{"compound": "monoclinic Hf₂SnSiO₈", "space_group": "No. 6", "method": "MACE-MPA-0+D3(BJ) (machine-learned potential)", "highest Gamma-point phonon wavenumber of the calculated cell [cm-1]": 836.3}
{"compound": "hexagonal chromium molybdenum nitride CrMoN₂(10-10) surface", "space_group": "No. 194", "system": "4.8 Å slab", "method": "PBE", "remark": "doubtful", "mean nearest-neighbour (NN) spacing [angstrom]": 2.025, "film thickness t from the outermost nuclear positions [angstrom]": 4.629, "minimum interatomic distance [angstrom]": 1.972}
{"compound": "trigonal Ga₃AlAs₂Sb₂(11-20) surface", "space_group": "No. 156", "system": "8.4 Å slab", "method": "PBE+D3", "calculated minimum direct energy gap [eV]": 1.353}
{"compound": "WSeTe", "system": "2D form", "method": "HSE06", "remark": "doubtful", "E_vac − E_VBM [eV]": 5.68}
{"compound": "orthorhombic intermetallic Ta₂WMo₂(010) surface", "space_group": "No. 69", "system": "6.9 Å slab", "method": "PBEsol", "electronic DOS in a window of about ±0.2 eV centered on the Fermi energy [states/eV per atom]": 0.976}
{"compound": "rock-salt PbTe(001) surface", "system": "12.9 Å slab", "method": "PBEsol", "CBM depth below vacuum [eV]": 3.61, "measured": "PbTe (Fm-3m): electron affinity 4.6 eV"}
{"compound": "B2 HfCo(110) surface", "space_group": "No. 221", "system": "8.8 Å slab", "method": "PBEsol", "WF [eV]": 4.01}
{"compound": "cubic intermetallic Li₃Mg₅", "space_group": "No. 229", "method": "MEAM (force field)", "volume per atom [Å³ per atom]": 21.1}
{"compound": "orthorhombic nickel silicide NiSi(001) surface", "space_group": "No. 59", "system": "14.0 Å slab", "method": "r2SCAN", "surface formation energy [J/m2]": 2.01}
{"compound": "monoclinic strontium titanium oxide SrTiO₃", "space_group": "No. 8", "system": "+0.75% biaxial strain in the (11-20) plane", "method": "AM05", "calculated max. energy gap near EF [eV]": 2.168, "calculated HOMO-LUMO gap [eV]": 2.168, "measured": "unstrained SrTiO3 (Pm-3m): band gap 3.2 eV (powder, photoelectrochemical photocurrent spectrum)"}
{"compound": "diaspore (HAlO2)", "space_group": "Pnma", "system": "(010) surface, 7.1 Å film", "method": "HSE06@PBE", "CBM depth below vacuum [eV]": 2.21}
{"compound": "MgCdO2", "space_group": "P4/mmm", "method": "LDA", "calculated band gap Eg [eV]": 0.32}
{"compound": "monoclinic GeP", "space_group": "No. 12", "system": "2D form, 2L", "method": "PBE+D3(BJ)", "CBM depth below vacuum [eV]": 4.21}
{"compound": "monoclinic GeSi₂N₄", "space_group": "No. 6", "method": "HSE06@PBE", "calculated max. energy gap near EF [eV]": 5.280, "calculated HOMO-LUMO gap [eV]": 5.280}
{"compound": "tetragonal Al₂NP(100) surface", "space_group": "No. 115", "system": "16.0 Å slab", "method": "PBEsol", "remark": "doubtful: it includes the strain energy of another functional's geometry", "surface formation energy [J/m2]": 0.94}
{"compound": "tetragonal calcium beryllium germanide CaBe₂Ge₂(100) surface", "space_group": "No. 129", "system": "4.0 Å slab", "method": "PBE", "electronic DOS in a window of about ±0.2 eV centered on the Fermi energy [states/eV per atom]": 0.494}
{"compound": "monoclinic Ga₃AlAs₂P₂(010) surface", "space_group": "No. 8", "system": "9.8 Å slab", "method": "r2SCAN", "mean nearest-neighbour (NN) spacing [angstrom]": 2.366, "film thickness t from the outermost nuclear positions [angstrom]": 8.415, "minimum interatomic distance [angstrom]": 2.313}
{"compound": "gallium phosphide GaP", "system": "(110) surface, 13.5 Å slab", "method": "PBE+D3(BJ)", "surface formation energy [J/m2]": 1.02, "measured": "surface energy 1.9 J/m² (zinc-blende, (110) face)"}
{"compound": "1T-HfSe2", "space_group": "P-3m1", "system": "sheet, 1 layer", "method": "rev-vdW-DF2", "directionally averaged hole effective mass (harmonic mean) [m_0]": 0.173}
{"compound": "Bi₂Sb₂S₃Te₃", "system": "2D form", "method": "r2SCAN", "calculated band gap Eg [eV]": 0.88}
{"compound": "trigonal Mg₃Cd₃SeTe₅", "space_group": "No. 156", "method": "r2SCAN", "cell parameter a [angstrom]": 4.556, "lattice parameter c [angstrom]": 22.26}
{"compound": "AlFeP₂S₆", "system": "2D form", "method": "LAK", "E_vac − E_VBM [eV]": 4.27}
{"compound": "monoclinic intermetallic Au₃Ag(010) surface", "space_group": "No. 12", "system": "7.2 Å slab", "method": "PBEsol", "WF [eV]": 4.86}
{"compound": "monoclinic Pb₄SSe₂Te", "space_group": "No. 12", "method": "PBE", "calculated band gap Eg [eV]": 0.39}